Calculated properties

compound  symmetry  case  method  remark  result  measured
Li2BaTa2O7  I4/mmm  -  MACE-MPA-0+D3(BJ) (machine-learned potential)  without LO-TO splitting  highest Γ-point phonon frequency 786 cm⁻¹  -
Nb6AsP5  C2  +1% uniaxial strain along [100]  DFT (PBE)  -  total energy per atom referenced to zero strain 1.735 meV per atom; uniaxial tensile stress (negative in compression) 3.509 GPa  -
zinc-blende CuCl  -  -  DFT-LDA  -  incompressibility 81 GPa  bulk modulus = 39.3 GPa (sphalerite)
GeS  -  free-standing 2D crystal, +0.75% biaxial strain in its plane  DFT (PBE)  -  total energy per atom referenced to zero strain 0.613 meV per atom; average in-plane stress (tensile positive) 0.329 N/m  -
zinc-blende GaP  F-43m  +2.4% biaxial strain in the (001) plane  MACE-MPA-0 (machine-learned potential)  -  total energy per atom referenced to zero strain 8.861 meV per atom; half-trace of the in-plane stress tensor (compression negative) 2.806 GPa  -
Ca3Mg3Gd2  R-3m  +2.4% biaxial strain in the (0001) plane  DFT (PBEsol)  -  average volume per atom 32.3 Å3/atom  -
GaBP2  P-4m2  -  DFT (PBEsol)  -  elastic stiffness constant C33 227.9 GPa; elastic stiffness constant C44 100.6 GPa  -
Y2O3  P6/mmm  started as P321  DFT (PBE)  doubtful: it includes the strain energy of another functional's geometry  energy per atom referenced to the P-3m1 structure 142.1 meV per atom  -
SnPtS2Te2  P2/m  -  TPSS  -  calculated bandgap 0.00 eV  -
β-HfNCl  -  -  PBE+D3(BJ)  -  calculated E_g (direct) 2.526 eV  smallest direct gap = 4.0 eV (powder, optical spectroscopy)
Sc2InAlN4  R-3m  +2% uniaxial strain along [0001], other dimensions held  DFT (PBEsol)  -  minimum optical phonon frequency ω_min at the Γ point (imaginary modes negative) 110.3 cm⁻¹; one-third of the trace of the high-frequency dielectric tensor 8.623; long-wavelength refractive index n_∞ averaged over polarisation directions 2.937  -
GeSi2  P3m1  +2% uniaxial strain along [0001]  r2SCAN meta-GGA  -  calculated bandgap 0.68 eV  -